DFT results

- LiO4Sc3 (space group I4/mmm), (105) facet: r2SCAN+rVV10 work function Φ 2.8 eV
- Gd2Sb (space group I4/mmm), (114) surface: r2SCAN+rVV10 work function Φ 3.3 eV
- SbSiV6 (space group Pm-3), (201) facet: r2SCAN work function Φ 4.1 eV
- Bi5In5Sn2 (space group C2/m), (201) facet: r2SCAN+rVV10 work function Φ 4.1 eV
- Cu5La2Pd5 (space group Cmmm), (011) facet: r2SCAN work function Φ 4.1 eV
- GeILa (space group P-3m1), (0001) facet: r2SCAN+rVV10 work function Φ 4.2 eV
- CuIrSc (space group Imma), (110) facet: r2SCAN work function Φ 3.9 eV
- GaOZr3 (space group Cmcm), (130) facet: r2SCAN work function Φ 3.8 eV
- Zr3As (space group P42/n), (120) surface: r2SCAN+rVV10 work function Φ 3.6 eV
- ZrMnGe2 (space group Pbam), (010) surface: r2SCAN work function Φ 3.6 eV
- AlFe6Ge (space group R-3m), (01-18) facet: r2SCAN work function Φ 4.7 eV
- NbZn2Al (space group P4/mmm), (111) surface: r2SCAN work function Φ 4.6 eV
- CdHf4N3 (space group P63/mmc), (10-12) surface: r2SCAN work function Φ 3.3 eV
- AuHfRh2 (space group P4/mmm), (212) facet: r2SCAN work function Φ 4.5 eV
- BaS3Ta (space group P63/mmc), (11-20) facet: r2SCAN+rVV10 work function Φ 3.8 eV
- Mg2RhCu3 (space group R-3m), (11-26) surface: r2SCAN work function Φ 4.0 eV
- Ge5Ti6 (space group Ibam), (010) facet: r2SCAN work function Φ 4.5 eV
- CoSn (space group P6/mmm), (0001) surface, no spin: PBEsol work function Φ 4.6 eV
- HfN (space group P63/mmc), (10-10) facet: r2SCAN work function Φ 3.3 eV [expt.: HfN (Fm-3m): work function = 3.7 eV]
- NRe2 (space group P63/mmc), (0001) facet: LDA work function Φ 6.0 eV
- B2FeNb2 (space group P4/mbm), (100) facet: r2SCAN work function Φ 4.3 eV
- IrZn4 (space group I4/m), (101) facet: r2SCAN work function Φ 4.2 eV
- CoLu2Ru3 (space group R-3m), (0001) facet: r2SCAN work function Φ 2.9 eV
- NiScZn (space group Pnma), (210) facet, spin polarization neglected: r2SCAN work function Φ 4.0 eV
- V3Si (space group P42/n), (130) surface: r2SCAN work function Φ 4.2 eV [expt.: V3Si (A15 (beta-tungsten structure), Pm-3n): work function = 4.4 eV ((001) face, previous measurement quoted)]
- Ac2InTe (space group Fm-3m), (111) facet: r2SCAN work function Φ 3.3 eV
- Ho2InSe (space group P4/nmm), (001) facet: r2SCAN work function Φ 4.7 eV
- Ag2AuSr (space group I4/mmm), (105) facet: r2SCAN work function Φ 3.0 eV
- ZrNiGe2 (space group P4/nmm), (113) surface, no spin: PBEsol work function Φ 4.1 eV
- Al4Ir3 (space group R-3m), (0001) facet: r2SCAN work function Φ 4.6 eV
- Nb3Tc (space group Fm-3m), (211) facet: r2SCAN work function Φ 3.8 eV
- Dy2PdTb (space group Pnma), (010) facet: PBEsol work function Φ 2.9 eV